DFT results

TlSrLaWO6 in F-43m by PBE (remark: without LO-TO splitting) => ω_max(Γ) 831 cm^-1
Sr3Au2 intermetallic in R-3, +3.38% shear deformation between [0001] and [11-20] by PET-OMat-S (machine-learned potential) => energy difference ΔE with respect to the unstrained lattice 1.290 meV atom⁻¹, shear stress 0.365 GPa
zinc chromium oxide ZnCr2O4 in Fd-3m, ferromagnetic by PBEsol => a-axis length 8.301 angstrom, density ρ 5.419 g/cm³, average distance from each atom to its closest neighbor 1.972 angstrom [expt.: ZnCr2O4 (cubic spinel, Fd-3m): a = 8.332 Å (single crystal, 300 K, X-ray diffraction), density 5.3 g/cm³ (specific gravity)]
L21 Co2FeAl, ε_[001] = +1%, uniaxial by vdW-DF-cx => Fermi-surface average of v_F 5.970 10⁵ m/s, largest local magnetic moment (spin contribution) 2.782 μB [expt.: CoFe0.5Al0.5 (Pm-3m): ordered moment 2.68 μB (film, 10 nm, for Fe, 300 K, XMCD sum rules)]
InYAl2N4 in P-42m by RPBE => ΔE_f -0.8 eV/atom
hafnium zirconium titanium silicide HfZrTi2Si4 in Pmmm by PBEsol => ΔE_f -0.6 eV/atom
CaMg4Y intermetallic in P-6m2 by PET-OMat-S (machine-learned potential) => Voigt–Reuss–Hill shear modulus 18.65 GPa, polycrystalline Young's modulus (Hill) 47.75 GPa, single-crystal elastic constant C11 63.91 GPa, single-crystal elastic constant C12 25.70 GPa, single-crystal elastic constant C13 21.37 GPa, single-crystal elastic constant C33 61.79 GPa
TaNb3C2N2 in Pmm2, (100)-plane biaxial strain: -2.25% by MACE-MPA-0 (machine-learned potential) => average volume per atom 11 A^3/atom
SbFeO2F2 in C2/c by LAK => largest local magnetic moment (spin contribution) 4.206 μB
Cu3Ag3Sn2 intermetallic in P4mm, under 10 GPa by PBE => electronic density of states near the Fermi level (within about 0.2 eV) 0.289 states/eV per atom
BaCaTi2O6 in P4/mmm, +2.4% biaxial strain in the (110) plane by rigid-ion Morse (force field) => average volume per atom 13 A^3/atom
PtNi2Al3 in Fmm2, +1.2% uniaxial strain along [100] by r2SCAN => electronic density of states near the Fermi level (within about 0.2 eV) 0.373 states/eV per atom, energy difference ΔE with respect to the unstrained lattice 1.254 meV atom⁻¹, uniaxial stress σ (positive in tension) 2.571 GPa
ordered In0.25Ga0.75Te in P3m1 by PET-OMat-S+D3(BJ) (machine-learned potential) => Voigt–Reuss–Hill shear modulus 16.28 GPa, polycrystalline Young's modulus (Hill) 40.81 GPa, single-crystal elastic constant C11 65.44 GPa, single-crystal elastic constant C12 21.43 GPa, single-crystal elastic constant C13 12.16 GPa, single-crystal elastic constant C33 37.75 GPa
cubic SrTiO3, -3% axial strain along [001] at fixed cross-section by PBEsol => average distance from each atom to its closest neighbor 2.078 angstrom, shortest Sr–neighbor distance in the first coordination shell 2.714 angstrom, first-shell Sr bond distance (max.) 2.755 angstrom
reidite (ZrSiO4) in I4_1/a, (001)-plane biaxial strain: +1% by PBEsol => calculated minimum direct band gap 4.101 eV
zinc gallium aluminum oxide Zn2Ga3AlO8 in R-3m by SevenNet-0 (machine-learned potential) => Voigt–Reuss–Hill shear modulus 69.42 GPa, polycrystalline Young's modulus (Hill) 183.2 GPa, single-crystal elastic constant C11 285.3 GPa, single-crystal elastic constant C12 126.5 GPa, single-crystal elastic constant C13 101.1 GPa, single-crystal elastic constant C33 295.2 GPa